- SrCa2F6 [P-3m1], (10-10) surface, 6.8 Å film: r²SCAN ionization potential 7.89 eV
- GaAs, (110) film, about 10 Å thick: HSE06@PBE ionization potential 5.31 eV
- Y2ScInN4 [R3m], (11-20) surface, 5.0 Å film: PBEsol ionization potential 3.58 eV
- zinc-blende GaP [F-43m], (110) surface, 11.5 Å film: r²SCAN ionization potential 5.60 eV [measured: ionisation energy 6.01 eV ((110) face)]